DFT results

Formula	Symmetry	Case	expt.	Theory	Remark	Result
Pt7GeSi6	No. 123	-	-	BEEF-vdW	-	calculated bandgap energy 0.00 eV
GaS	No. 166	+2.4% [11-20] uniaxial strain	unstrained GaS (P63/mmc): volume 21.57 Å³/atom (diffraction)	rev-vdW-DF2	-	volume per atom 22.1 A^3/atom
Pd5Ga	No. 59	-	-	GGA-PBEsol	-	ΔE_f -0.33 eV/atom
MnMoCo6Ga4	No. 139	-	-	r²SCAN	doubtful: it includes the strain energy of another functional's geometry	ΔE_f -0.17 eV/atom
PdAuAl2	P-3m1	-	-	r2SCAN+rVV10	doubtful: it includes the strain energy of another functional's geometry	ΔE_f -0.48 eV/atom
CuAl2GeO6	No. 164	-	-	rev-vdW-DF2	-	reflectance at 589 nm 7.913 %; n(589 nm) 1.723; k at 589 nm 0.264; n(193 nm) 2.011; k at 193 nm 0.301
Pt3Se4Te2	No. 8	at 4.5 GPa	-	rev-vdW-DF2	-	volume per atom 20.6 A^3/atom
bcc U	-	-	-	PBEsol+SOC	-	DOS within ~0.2 eV of E_F 3.438 states/eV per atom; ⟨v_F⟩ 3.034 10⁵ m/s